| crystal | symmetry | theory | result | experiment |
|---|---|---|---|---|
| I1 K3 O1 | Pm-3m | sX-LDA | volume per atom 27.5 Å^3/atom | volume = 29.49 Å³/atom (diffraction) |
| Se5 Sn1 Sr4 | R-3m | PET-MAD-S 1.6 (machine-learned potential) | VRH shear modulus G 29.73 GPa; Hill-averaged Young's modulus 73.23 GPa; C11 81.91 GPa; C12 22.84 GPa; C13 30.83 GPa; C33 76.74 GPa | - |
| Ba1 Cu2 Sn2 | C2/m | rVV10 | calculated bandgap 0.00 eV | - |
| kagome-staircase nickel orthovanadate | - | N12 | magnetic moment 0.46 μB per atom | - |